aqueous cleavage of the B-O bond of B(OH)2-OPO(OH)2 (a cluster model of borophosphosilicate glass) by OH⁻, 3 extra explicit H2O, [etchant] = 1 M, associative pathway | ωB97M-V/SMD//B3LYP-D4 (remark: this method missed its lab check) | gas-phase electronic contribution to ΔG‡ at 25 °C 17.1 kJ/mol | implicit solvation contribution to the free energy barrier at 25 °C 5.1 kJ/mol | ΔZPVE term in ΔG‡ (25 °C) -1.2 kJ/mol | ΔH‡_thermal (25 °C, excl. ZPE) -1.8 kJ/mol | −TΔS contribution to ΔG‡ at 25 °C 4.6 kJ/mol
TaReSi in Ima2, #46, axis convention c < a < b | DFT (r2SCAN) | cell parameter a 6.971 angstrom | lattice constant b 11.512 angstrom | c-axis lattice parameter 6.673 angstrom; vs measured: a = 6.972, b = 11.574, c = 6.657 Å (orthorhombic TiFeSi type, 300 K, powder XRD, on the paper's own axes)
InGaZnO4 in the amorphous state, O atom (bonded to 2 Ga and 1 Zn; 3.45 Å from the defect) at interstitial H (charge -1; as H on metal; nearest metals Zn at 1.6 Å, Ga at 1.9 Å, Zn at 2.7 Å, Zn at 3.0 Å and Zn at 3.6 Å) | HSE06 on r²SCAN geometries (remark: such values missed their lab check; a learned potential made the glass; usually not the lowest form at this charge) | C_Q (e²qQ/h) of ¹⁷O 3.88 MHz
reaction Ru(EtCp)(dmpd)* + O* → Ru(EtCp)* + CH3C(CH2)CHC(CH3)CH2O* on Ru(0001), dmpd: 2,4-dimethylpentadienyl | rev-vdW-DF2 (remark: this method missed its lab check; an adsorbed state has a lower form, perhaps behind a barrier; the path may rise further; a lower path, on which other bonds change too, may exist; only an estimate, as no saddle converged) | Ea relative to separately adsorbed reactants 1.29 eV
organosilicate glass (SiCOH) with CH2 as a quarter of its bridges (modelled as Si32C16O48H32), one triplet O2 molecule, at one cell's lowest site, centred 2.62 Å from the nearest atom of the undisturbed glass, closest contact O to H 2.57 Å, at rest | r²SCAN+rVV10 (remark: the glass is a bond-switching model; the search can miss sites where the gas takes an electron or reacts) | rigid-host harmonic ω_max of the guest 1630 1/cm | 2nd highest harmonic vibrational wavenumber of the guest in the rigid glass 80 1/cm | 3rd highest harmonic frequency from the guest-only partial Hessian 70 1/cm | 4th highest guest harmonic frequency in the frozen-host approximation 60 1/cm | 5th highest guest harmonic frequency in the frozen-host approximation 50 1/cm | 6th highest guest harmonic frequency in the frozen-host approximation 40 1/cm
Hf2Si2O5N2 in the amorphous state, reaction Si-N + H2O → Si-OH + H-N of one molecule with one Si-N bond, averaged over 3 representative bonds | rev-vdW-DF2 on r²SCAN+rVV10 geometries (remark: barely checked against measurements; a learned potential made the glass; probably about 0.2 eV too low, to judge by coupled cluster on molecules; the search is unsure in glasses with a metal; many such bonds gave no path; at some sites the attacked bond doesn't fully break; includes the molecule's move from another atom, where it may react more easily; at some sites a higher saddle may lie on the way) | transition-state energy above the molecule's lowest state beside the bond 2.55 eV
diamond cubic Si in Fd-3m, #227, Rh interstitial, M_tot = 2 μ_B at q = +1, M_tot = 1 μ_B at q = 0 | HISS + one-dimensional multiphonon theory with HSE06 coupling (remark: from an extrapolated curve; such values missed their lab check badly, and real capture can be far faster) | direct multiphonon hole capture cross-section at room temperature, charge state 0 2e-16 cm²
clean α-Al2O3(0001), surface Al atom (bonded to 3 O, and to Cl of the adsorbate; 0.4 Å above the adsorbate-free surface's top heavy atom; one of 3 alike) beside intact adsorbed HfCl4, surface coverage 0.73 nm⁻² | PBEsol ΔSCF on r²SCAN+rVV10 geometries (remark: its lab check passed, but had no case like this; its calibration, in a metal, may not carry over; at best metastable, as a reacted form is lower) | EB(Al 2p3/2) (adsorbate-free surface E_vac = 0, calibrated to one experimental line) 78.94 eV
hydroxylated monoclinic HfO2(001), with 7.6 bridging OH per nm², after replacing 0.9 OH per nm² by F, 1.05 nm² cell | r²SCAN+rVV10 (remark: from a provisional projection) | mean F-Hf ICOHP for added F bonded to 2 Hf -3.85 eV | avg. F-Hf bond order from ICOBI, added F on 2 Hf 0.39
the reaction SiH2F* → SiH2* + F* on Mo/Si-terminated tetragonal MoSi2(110) | r²SCAN+rVV10//rev-vdW-DF2 (remark: the same calculation in rev-vdW-DF2 missed its lab check) | activation energy (Ea) relative to the adsorbed reactant state 1.02 eV
amorphous SiOCN with 11 at.% H (Si40O40N18C10H14 model), reaction Si-C + HF → Si-F + H-C of one molecule with one Si-C bond, at one 1.84 Å bond picked for a low transition state, with the attacked Si bonded to 2 O, 1 N and 1 C, and the leaving C to 4 Si at angles of 96°, 103° and 119° to the bond, with the molecule beside it, before it reacts | r²SCAN+rVV10 (remark: the glass is a bond-switching model) | net charge on the attacked Si by Bader partitioning 3.12 e | partial charge (Bader) on the leaving C -2.84 e | net atomic charge of the molecule's F from Bader analysis -0.79 e | net Bader charge on the transferring H 0.76 e
elementary step BH3* → BH2* + H* on Br-covered Mo(110) with 6.2 preadsorbed Br atoms per nm², surface cell area 1.12 nm² | RPBE//rev-vdW-DF2 (remark: any barrier to entering the layer is left out) | transition-state energy referenced to the vapour-phase reactant -1.49 eV
gas-phase reaction [ZnMe(SH)]2 → 2 ZnMe(SH) | CCSD(T)//PBE0-D3(BJ) (remark: not checked against measurements) | ΔH_diss at 298 K 76.7 kJ/mol
rutile TiO2 in P4_2/mnm, #136, Zn atom occupying a Ti lattice site, charge 0, atom: O with 1 O at 1.48 Å and 3 Ti at 2.08 to 2.22 Å, 4.3 Å from the defect | HSE06 ΔSCF on r²SCAN geometries (remark: such values missed their lab check) | O 1s core-electron binding energy shift (ΔCEBE) relative to the pristine lattice 2.73 eV
reaction Hf(N(CH3)2)2(NH2)* → Hf(N(CH3)2)2(NH)* + H* on Hf/N-terminated HfN(100) | harmonic transition-state theory on RPBE//rev-vdW-DF2 (remark: the program warned about an electronic state; the barrier may be too low, as DFT didn't follow the whole path) | log10 of the forward rate coefficient in s⁻¹ at 200 °C 5.3 | log10 of the forward rate coefficient in s⁻¹ at 300 °C 6.6 | log10 of the forward rate coefficient in s⁻¹ at 400 °C 7.6 | log10 of the backward rate constant in site⁻¹ s⁻¹ at 300 °C and unit coverages -1.2
Cu(111) (clean surface), reaction SiMe3(NMe2) → C5H14NSi* + H* (by C-H scission; SiMe3(NMe2) = (dimethylamino)trimethylsilane), 0.88 nm² supercell | r²SCAN+rVV10 (remark: this method missed its lab check on barriers) | activation energy Ea referenced to the adsorbed state 0.96 eV | ΔE‡ relative to the separated reactants 0.03 eV
adsorbate-free Co(0001) surface, ordered monolayer of the amine C18H39N (R-NH2 → RNH2*, R = octadecyl), areal density 3.81 nm⁻², 1-molecule supercell | optB88-vdW on rev-vdW-DF2 geometries (remark: not checked against measurements; noisy by about 0.05 eV) | work function of the surface without the monolayer 5.24 eV
a free-standing (011) film of 8 cation layers cut from monoclinic (P21/c) ZrO2, with 5 H2O taken up on each face per 38 Å² cell | r²SCAN on r²SCAN+rVV10 geometries (remark: not checked against measurements; some molecules are loosely bound and turn easily; sensitive to the arrangement of H) | vacuum-level difference ΔE_vac between the two sides (absolute value) 0.00 eV
elementary step CHCCCHCHC* → CCHCHCCC* + H* at the Al/Ir-terminated (110) surface of IrAl | harmonic transition-state theory on r²SCAN+rVV10//rev-vdW-DF2 (remark: the same calculation in rev-vdW-DF2 missed its lab check on barriers) | log10 of the forward rate coefficient in s⁻¹ at 200 °C 4.7 | log10 of the forward rate coefficient in s⁻¹ at 300 °C 6.2 | log10 of the forward rate coefficient in s⁻¹ at 400 °C 7.3 | log10 of the backward rate constant in site⁻¹ s⁻¹ at 300 °C and unit coverages 3.7
dissociative electron attachment to gas-phase HfCl2(OH)2 yielding HfCl(OH)2⁻ + Cl | CCSD(T)//ωB97X-D3(BJ) (remark: not checked against measurements) | thermochemical threshold at 0 K 4.44 eV
amorphous multicomponent oxide with In, Ga and Zn cations in a mole ratio of 1:3:6, In atom (bonded to 5 O; 2.73 Å from the defect) at interstitial H (charge -1; as H on metal; nearest metals Zn at 1.7 Å, In at 1.8 Å, In at 2.7 Å, Zn at 3.3 Å and In at 3.4 Å) | HSE06 on r²SCAN geometries (remark: such values missed their lab check, which had only other elements; a learned potential made the glass; usually not the lowest form at this charge) | ¹¹⁵In C_Q 200 MHz
bare TiN(100), reaction Ru(EtCp)2 → C14H17Ru* + H* (by C-H scission, on the surface's metal atoms; Ru(EtCp)2 = bis(ethylcyclopentadienyl)ruthenium) at a full inhibitor layer of trimethoxy(propyl)silane (bound by Si(nPr)(OMe)3 → SiC5H13O2* + CH3O*; 1.7 per nm²), less one molecule per cell,, 1.78 nm² cell | optB88-vdW//r²SCAN+rVV10 (remark: not checked against measurements; its electronic state is in doubt; other bonds change too) | ΔE, separated reactants → adsorbed products 0.05 eV
gas-phase reaction SiF3(NHtBu) → SiF3 + NHtBu | a collision-limit estimate on CCSD(T)//PBE0-D3(BJ) (remark: not checked against measurements) | log10 k∞ (s⁻¹), upper bound, 200 °C -33.0 | log10 k∞ (s⁻¹), upper bound, 300 °C -23.8 | log10 k∞ (s⁻¹), upper bound, 400 °C -17.3
RuAl in Pm-3m, #221, diffusion of interstitial F | DFT (r2SCAN) (remark: not checked against measurements) | migration barrier for 3D diffusion without ZPE correction 0.11 eV | zero-point-corrected energy barrier to three-dimensional migration 0.09 eV